Computed values

## Au$_{2}$PbY$_{2}$ (space group P4$_{2}$/mnm)
PET-OMat-S (machine-learned potential) results
volume: 24.4 Å3/atom

## ordered In$_{0.75}$Ga$_{0.25}$As$_{0.75}$P$_{0.25}$ (space group P4/mmm)
PBEsol results
volume: 21.1 Å3/atom

## AgAl$_{5}$GaSr (space group P4mm)
PBEsol results
volume: 20.0 Å3/atom

## ordered Cs$_{2}$MgSn$_{0.5}$Si$_{0.5}$ (space group Amm2)
PBEsol+D3 results
volume: 41.8 Å3/atom

## Ag$_{3}$Au$_{2}$Mg$_{2}$Pd$_{5}$ (space group Cm)
r2SCAN results
volume: 16.1 Å3/atom

## GaO$_{2}$SSb (space group P4mm)
HSE06 results
volume: 15.4 Å3/atom

## LaNa$_{2}$SSbTe$_{3}$ (space group Pm)
r2SCAN results
volume: 31.5 Å3/atom

## PbSn$_{4}$Te$_{5}$ (space group I4/m)
r2SCAN results
volume: 32.9 Å3/atom

## ordered MoS$_{0.6}$Se$_{1.4}$ (space group Cm)
r²SCAN+D3(BJ) results
volume: 19.7 Å3/atom

## FePd6Cu2 (space group Fmmm)
MACE-MPA-0 (machine-learned potential) results
volume: 14.4 Å3/atom

## SnPbSeTe (space group C2)
r2SCAN results
volume: 31.9 Å3/atom

## ScHfIr2 (space group P4/mmm)
PET-MAD-S 1.6 (machine-learned potential) results
volume: 17.2 Å3/atom

## Mo$_{4}$NbW$_{2}$ (space group I4mm)
PET-OMAD-S (machine-learned potential) results
volume: 15.7 Å3/atom

## Au$_{2}$F$_{8}$Mg (space group C2/m)
rVV10 results
volume: 14.1 Å3/atom
lab value: Au2F8Mg (P21/c): volume = 14.02 Å³/atom (diffraction)

## MoRhZr2 (space group Fm-3m, cubic)
r2SCAN results
volume: 17.9 Å3/atom

## MoTa$_{5}$ (space group Cmmm)
EAM (force field) results
volume: 17.6 Å3/atom

## Rh2B (space group Pnma)
r²SCAN+D3(BJ) results
volume: 11.3 Å3/atom

## AlCuGa (space group P4/nmm)
r2SCAN results
volume: 15.7 Å3/atom

## Ag$_{8}$Au$_{2}$Bi$_{3}$SbSn$_{2}$ (space group Fmm2)
r2SCAN results
volume: 21.5 Å3/atom

## BaCa3Pt6Cu2 (space group R3m)
PBEsol results
volume: 18.3 Å3/atom

## Sc$_{3}$SiSnZn$_{4}$ (space group P$\bar{6}$)
MACE-MPA-0 (machine-learned potential) results
volume: 18.1 Å3/atom

## KAuS3 (space group C2/c)
PET-OMat-S (machine-learned potential) results
volume: 29.1 Å3/atom

## Ga2AlInAs2Sb2 (space group C2/m)
r2SCAN results
volume: 27.9 Å3/atom

## Cr$_{2}$Rh$_{3}$Zn (space group P4/mmm)
r2SCAN results
volume: 13.5 Å3/atom

## Bi$_{3}$K$_{4}$S$_{4}$SbSe$_{4}$ (space group Cm)
PBEsol results
volume: 27.9 Å3/atom

## Fe$_{5}$Ga$_{3}$N (space group I4mm)
SevenNet-0 (machine-learned potential) results
volume: 11.6 Å3/atom

## CaGa$_{5}$Ru$_{2}$ (space group C2/m)
r²SCAN+D3(BJ)-ATM results
volume: 17.1 Å3/atom

## Ge$_{3}$Ni$_{2}$Zr$_{2}$ (space group Cmcm)
r2SCAN results
volume: 15.7 Å3/atom

## Cl$_{4}$F$_{2}$Rb$_{2}$V (space group C2/m)
HSE06 results
volume: 27.0 Å3/atom

## Tl3AsSeS2 (space group Cm)
PBEsol results
volume: 26.5 Å3/atom

## Pd5Cd (space group C2/m)
r2SCAN results
volume: 15.5 Å3/atom

## cubic BaTiO3 (space group Pm-3m)
HSE06 results
volume: 12.6 Å3/atom
lab value: volume = 12.89 Å³/atom (diffraction)